{"formula": "α-sodium aluminum fluoride", "experiment": "volume 11.75 Å³/atom (diffraction)", "xc": "r2SCAN0", "volume [Å³ per atom]": 11.3}